## lithium oxide [P4$_2$/mnm, No. 136]
PBEsol results
wavenumber of the lowest-lying optical phonon at the Brillouin zone centre (negative if imaginary): 150.2 1/cm
Tr(κ$_L$)/3 at 300 K: 18.74 W m⁻¹ K⁻¹
in-plane (⊥ c) lattice thermal conductivity at 300 K: 15.09 W m⁻¹ K⁻¹
lattice thermal conductivity parallel to c (300 K): 26.04 W m⁻¹ K⁻¹
average κ$_L$ at 300 K (isotopically pure): 19.33 W m⁻¹ K⁻¹

## NNbSiW [Pmm2, No. 25]
LDA results
electronic density of states near the Fermi level (within about 0.2 eV): 0.397 states/eV per atom
Fermi velocity averaged over the Fermi surface: 4.601 10⁵ m/s

## Ba$_2$LaO$_6$Ru [P$\bar{1}$, No. 2], at 4 gigapascals
PET-OMat-S (machine-learned potential) results
remark: not the ground state; without LO-TO splitting
highest optical phonon frequency at Γ: 734 1/cm

## Mn$_3$S$_2$Te$_2$Zn [Pm, No. 6], strained +3.6% in shear between [001] and [010]
HSE06 results
remark: doubtful: the differences between the cells may be largely numerical noise or rounding
highest zone-center phonon frequency of the computed cell: 314.8 1/cm

## Ca$_2$CdTe$_5$Zn$_2$ [I$\bar{4}$m2, No. 119]
r²SCAN results
D$_{calc}$: 4.485 g/cm^3
average nearest-neighbor distance ⟨d$_{NN}$⟩: 2.808 Å
a-axis lattice constant: 4.567 Å
lattice parameter c: 34.13 Å
average Ca-site bond length (4 nearest neighbors): 3.032 Å

## Be2Cd3S3Se2 [R3m]
r2SCAN+D4 results
effective mass of electrons: 0.20 m0

## α-tin, +0.5% equibiaxial strain in (110)
PET-OMat-S (machine-learned potential) results
remark: without LO-TO splitting
highest optical phonon frequency at Γ: 177 1/cm
measured: Sn (diamond cubic (alpha-Sn), Fd-3m): highest zone-centre phonon 198 cm⁻¹ (film, 300 K, Raman spectroscopy)

## Ge$_2$SnTe$_2$Ti [P4mm, No. 99], uniaxial strain ε = +2.4% along [001]
HSE06 results
volume per atom: 22.5 Å^3/atom